Q: What does PBEsol give for glaserite-type NaK3Se2O8 (+1.5% uniaxial strain along [1-100])?
A: The effective mass of electrons is 0.55 m0.

Task: estimate the PBE+U result for Ba2SrCr2O6 in I4/mmm.
Answer: E_f -2.73 eV per atom

Task: estimate the r2SCAN result for CrZnCoO4 in Imma, No. 74.
Answer: net spin moment 0.00 μ_B/atom

Q: What does PBE+D3(BJ) give for gamma-GaSe (+0.8% biaxial strain in the (0001) plane)?
A: The lattice strain Δd/d_0 of the (0001) planes is -0.539 %.

Q: What does PBE give for CoPtO2 in R-3m?
A: The theoretical bandgap energy is 0.00 eV.
In the lab, it shows a band gap of 0 eV (delafossite 3R, metallic, no gap).

Q: What does r2SCAN give for β-K2CO3 (+1.5% uniaxial strain along [010], other dimensions held)?
A: The mean nearest-neighbour distance is 1.777 Å, the smallest first-neighbour distance of oxygen is 1.298 Å and the maximum first-shell bond length around oxygen is 1.299 Å.

Q: What does PET-OMat-S (machine-learned potential) give for SnCoNa2O4 in C2/m, No. 12 (remark: without LO-TO splitting)?
A: The highest optical phonon frequency at Γ is 537 cm-1.

Task: estimate the PET-OMAD-S+D3(BJ) (machine-learned potential) result for Y2ScInN4 in I4/mmm.
Answer: lowest zone-centre optic mode frequency (negative when imaginary) 118.5 cm-1

Task: estimate the r2SCAN result for hexagonal Li3P (+2% biaxial strain in the (0001) plane) (remark: without LO-TO splitting).
Answer: highest optical phonon frequency at Γ 491 cm-1

Task: estimate the PBE+D3(BJ) result for InS in P6_3/mmc, No. 194.
Answer: lowest zone-centre optic mode frequency (negative when imaginary) 24.89 cm-1

Q: What does PBEsol give for spinel Co2ZnS4 (-1.2% biaxial strain in the (110) plane)?
A: The theoretical bandgap energy is 0.46 eV.

Q: What does PBEsol give for MgSr2Ge2O7 in P-42_1m, No. 113?
A: The theoretical direct gap E_g,dir is 3.734 eV.

Q: What does rSCAN give for B2 MgY?
A: The mean density of states in a window of roughly ±0.2 eV centred on E_F is 1.135 states/eV per atom and the Fermi-surface average of v_F is 3.372 10⁵ m/s.

Q: What does rev-vdW-DF2 give for PdHfSe4 in P2/m, No. 10?
A: The smallest first-neighbour distance of palladium is 2.551 Å and the maximum first-shell bond length around palladium is 2.612 Å.

Q: What does r2SCAN give for Sn2CuAg5 in Pmm2, No. 25 (-0.5% uniaxial strain along [010])?
A: The unit-cell edge length a is 4.737 Å, the lattice parameter b is 5.866 Å, the unit cell dimension c is 5.203 Å, the mass density is 9.651 g/cm3, the mean nearest-neighbour distance is 2.884 Å and the smallest first-neighbour distance of tin is 2.880 Å.

Task: estimate the PBEsol result for CoFeNdGe2 in I-4m2, No. 119.
Answer: mean density of states in a window of roughly ±0.2 eV centred on E_F 1.510 states/eV per atom, spin polarisation in the vicinity of the Fermi level 63.08 % and maximum local spin moment 3.016 μ_B